Simulation summary

| Crystal | Space group | System | Functional | Remark | Calculated band gap [eV] | lab value |
|---|---|---|---|---|---|---|
| CsSrCaO₆I | R3, rhombohedral | - | HSE06 | - | 4.5 | - |
| As₂SSe₂ | R3̄m, rhombohedral | at 4 GPa | MN12-L | - | 0.5 | As2SSe2 (amorphous) at ambient pressure: optical gap = 1.62 eV (298 K, glass; edge at 15% transmission, 0.178 cm thick (absorption about 8 cm-1), optical transmission) |
| Ti2SnSe6 | P-31m | at 2 GPa | rev-vdW-DF2 | - | 0.0 | - |
| MoMnGe | P6̄2m, hexagonal | - | PBEsol | - | 0.0 | - |
| scheelite-type CaMoO4 | I41/a | - | ωB97X | - | 10.2 | band gap = 4.76 eV (single crystal, optical absorption edge) |
| Cu₄Zn₅ | I4/mmm, tetragonal | -1% biaxial strain in the (001) plane | r²SCAN | - | 0.0 | - |
| SiGe3N4O2 | P1 | +4.5% biaxial strain in the (001) plane | LDA | - | 2.6 | - |
| LuHBrI | P3̄m1, trigonal | - | r2SCAN+D3(BJ) | - | 3.6 | - |
| Cs₂Li₄MoO₆ | P3̄m1, trigonal | - | r²SCAN | - | 2.7 | - |
| Ru₂Mo₂Si₃Ge | P4mm, tetragonal | on the lattice of Co2Mo2Si3Ge | HSE06 | - | 0.0 | - |
| WCo₄Rh₄ | Cm, monoclinic | +2% biaxial strain in the (100) plane | HSE06 | - | 0.0 | - |
| La₄Pt₂Pd₂As₃P | Cm, monoclinic | Cm order | HSE06 | - | 0.0 | - |
| SC16 gallium arsenide | Pa3̄, cubic | - | CAM-B3LYP | - | 2.1 | GaAs (F-43m): band gap = 1.35 eV (direct) |
| Tl₂LiAgBr₂Cl₂ | Pmm2, orthorhombic | - | HSE06 | - | 2.8 | - |
| Rb₂Ag₂SnSe₄ | C222, orthorhombic | - | revTPSS | - | 1.1 | - |
| Pb₂SnTi₃O₉ | Cmmm, orthorhombic | - | evGW@r2SCAN | - | 2.8 | - |
| dizirconium silicide | I4/mcm, tetragonal | - | LAK | - | 0.0 | band gap = 0 eV (tetragonal, metallic, no gap) |
| WIrCoCu | F4̄3m, cubic | - | HSE06 | - | 0.0 | - |
| thionyl chloride | P2₁/c, monoclinic | - | HSE03 | - | 4.9 | - |
| Na₂HgSnSSe₃ | Cm, monoclinic | - | rev-vdW-DF2 | - | 0.3 | - |
| ε-Cu3Sn | Pmmn | - | LDA | - | 0.0 | Cu3Sn (Cmcm): band gap = 0 eV (metallic, no gap) |
| Ti2Cd3 | Fdd2 | - | PBEsol | - | 0.0 | - |
| Na₄WO₅ | I4, tetragonal | - | MGGAC | - | 4.3 | - |
| Ni3Te4 | R-3m | at 20 GPa | SCAN | - | 0.0 | - |
| VB₂F₈ | C2/m, monoclinic | - | LDA | doubtful: the cells may be in different spin or electronic states, so their differences needn't come from the stated change | 1.2 | - |
| Ti₂NbCo₃ | Amm2, orthorhombic | - | optPBE-vdW | - | 0.0 | - |
| CoNiAgAl₃ | P4mm, tetragonal | - | PBEsol+SOC | - | 0.0 | - |
| CSi₅ | R32, rhombohedral | - | HSE06 | - | 0.9 | - |
| C₁₆H₁₂S₂ | P2₁, monoclinic | - | r2SCAN+D3(BJ) | doubtful: the cell isn't fully relaxed | 2.9 | - |
| MgSbSe₂I | C2/m, monoclinic | - | PBEsol | - | 1.4 | - |
| In₂GaAl₂BAs₆ | P1, triclinic | P1 order with 55% unlike pairs | HSE06 | - | 0.8 | - |
| CaInAlSe4 | I-4 | -2% biaxial strain in the (100) plane | HSE06 | - | 3.3 | - |